Ti5Au (space group P4/mmm) was studied in HSE06, where its average volume per atom equals 17.1 Å³/atom.
Pt3OsY2Si4 (space group P-4m2) (+2.4% biaxial strain in the (001) plane) was studied in r2SCAN, where its average volume per atom equals 17.3 Å³/atom.
NbTaZr2Ge2 (space group Immm) (-2.4% biaxial strain in the (001) plane) was studied in r2SCAN, where its average volume per atom equals 18.0 Å³/atom.
ordered W0.25Mo0.75 (space group Fm-3m) (at 5 GPa) was studied in SevenNet-0 (machine-learned potential), where its average volume per atom equals 15.7 Å³/atom.
Ga7P2As3Sb2 (space group Cm) (at 0.5 GPa) was studied in PBEsol, where its average volume per atom equals 23.3 Å³/atom.
BaKP (space group F-43m) (+1.2% biaxial strain in the (110) plane) was studied in r2SCAN, where its average volume per atom equals 37.6 Å³/atom.
Mo8V (space group I4/mmm) was studied in PBEsol, where its average volume per atom equals 15.1 Å³/atom.
Within PBEsol, Cu4AgDy (space group F-43m) is found to have an average volume per atom of 14.5 Å³/atom.
Mo3Ti (space group Fm-3m) (at 5 GPa) was studied in PBEsol, where its average volume per atom equals 14.9 Å³/atom.
Within PET-OMat-S+D3(BJ) (machine-learned potential), alpha-Bi2Se3 (-1% uniaxial strain along [11-20]) is found to have an average volume per atom of 28.3 Å³/atom. In experiments on unstrained Bi2Se3 (R-3m), the volume is 28.38 Å³/atom (diffraction).
H2TaNbO6 (space group R3) was studied in PBEsol, where its average volume per atom equals 8.9 Å³/atom.
Within rVV10, Cu2Te (space group P4/nmm) is found to have an average volume per atom of 18.1 Å³/atom.
Pb3ZnPt4Y2 (space group P-4m2) was studied in r2SCAN, where its average volume per atom equals 21.7 Å³/atom.
Li2BaCd2Ge2 (space group R-3m) (+1% uniaxial strain along [1-100]) was studied in CHGNet 0.3.0 (machine-learned potential), where its average volume per atom equals 23.7 Å³/atom.
Within SevenNet-0 (machine-learned potential), MoCr3Nb2 (space group R-3m) is found to have an average volume per atom of 14.8 Å³/atom.
MoCu2Se4 (space group Fmm2) was studied in rev-vdW-DF2 (remark: doubtful: it relaxed to a cell whose proportions differ from the given one's by over 8%), where its average volume per atom equals 23.3 Å³/atom.
Within LDA, Ti4B2SnPb (space group P2/m) is found to have an average volume per atom of 15.5 Å³/atom.
Within HISS, YInHf2O7 (space group Imma) is found to have an average volume per atom of 12.6 Å³/atom.
Co4Nb3Ge2Si2 (space group Immm) was studied in HISS, where its average volume per atom equals 12.9 Å³/atom.
PbSn4Te5 (space group I4/mmm) was studied in r2SCAN, where its average volume per atom equals 32.8 Å³/atom.
Al2GaIn3As6 (space group Cm) (-1.2% biaxial strain in the (001) plane) was studied in r2SCAN, where its average volume per atom equals 25.1 Å³/atom.
Within PBEsol, Co2Pt2Ni3 (space group Cm) is found to have an average volume per atom of 11.9 Å³/atom.
SnLiCl3 (space group Pm) was studied in SOGGA, where its average volume per atom equals 27.1 Å³/atom.
Within LDA, NbC2 (space group P6/mmm) is found to have an average volume per atom of 8.5 Å³/atom.
Within PBEsol, 2H delafossite GaCuO2 is found to have an average volume per atom of 10.9 Å³/atom. As measured, GaCuO2 (R-3m) has a volume of 11.32 Å³/atom (diffraction).
Ti2Nb2CrN5 (space group R-3m) (R-3m order with 43% unlike pairs) was studied in MACE-MPA-0 (machine-learned potential), where its average volume per atom equals 9.9 Å³/atom.
Ru2SrS6 (space group P-31m) was studied in PBEsol, where its average volume per atom equals 18.5 Å³/atom.
CaLiSb2 (space group I4/mmm) was studied in PBEsol, where its average volume per atom equals 24.5 Å³/atom.
Within r2SCAN, GaAgCuBO4 (space group I-4) is found to have an average volume per atom of 10.5 Å³/atom.
Within PBEsol, Sr2GeO2S2 (space group C2/m) is found to have an average volume per atom of 18.1 Å³/atom.
Within r2SCAN, CaBi2TiO6 (space group R3) (at 16 GPa) is found to have an average volume per atom of 12.3 Å³/atom.
Within PBEsol, Mo6W2Nb3Ta (space group Immm) (at 9 GPa) is found to have an average volume per atom of 15.5 Å³/atom.